DFT results

* hexagonal WO2 in P63/mmc, no. 194: r2SCAN+U formation energy per atom -1.8 eV per atom [experiment: WO2 (P21/c): formation enthalpy = -570 kJ/mol (298 K)]
* hexagonal SmCuGe in P63/mmc, no. 194: DFT-r2SCAN formation energy per atom -0.8 eV per atom
* tetragonal Mg2Pt in P4/nmm, no. 129: DFT-r2SCAN formation energy per atom -0.6 eV per atom [experiment: Mg2Pt (I4/mcm): formation enthalpy = -195.6 kJ/mol, or -0.6758 eV/atom (powder, 298 K, solution calorimetry in tin)]
* orthorhombic SrNiPt2Al2 in Cmmm, no. 65: DFT-r2SCAN formation energy per atom -0.9 eV per atom
* orthorhombic LaI5 in P21212, no. 18: r2SCAN+rVV10 formation energy per atom -1.2 eV per atom
* Ra2SnO4 in I4/mmm: DFT-HSE06 formation energy per atom -2.3 eV per atom
* trigonal Ag5Pb2O6 in P-31m, no. 162: DFT-r2SCAN formation energy per atom -0.6 eV per atom
* hexagonal YRu3B2 in P6/mmm, no. 191: DFT-PBEsol formation energy per atom -0.5 eV per atom
* rhombohedral BiB3S6 in R3, no. 146: r2SCAN+rVV10 formation energy per atom -0.4 eV per atom
* orthorhombic Ba2ZnGe3 in Imm2, no. 44: r2SCAN+rVV10 formation energy per atom -0.6 eV per atom
* Mg2Hg2Zn in P4/m: DFT-r2SCAN formation energy per atom -0.1 eV per atom
* BiHf4Te3 in P-6m2: rev-vdW-DF2 formation energy per atom -0.5 eV per atom
* La2RuI in P63/mmc: r2SCAN+rVV10 formation energy per atom -0.9 eV per atom
* YSiH in I41/amd: DFT-r2SCAN formation energy per atom -0.8 eV per atom
* CaSiS3 in Cmce: r2SCAN+rVV10 formation energy per atom -1.4 eV per atom
* LiSnN in P63mc: r2SCAN+rVV10 formation energy per atom -0.3 eV per atom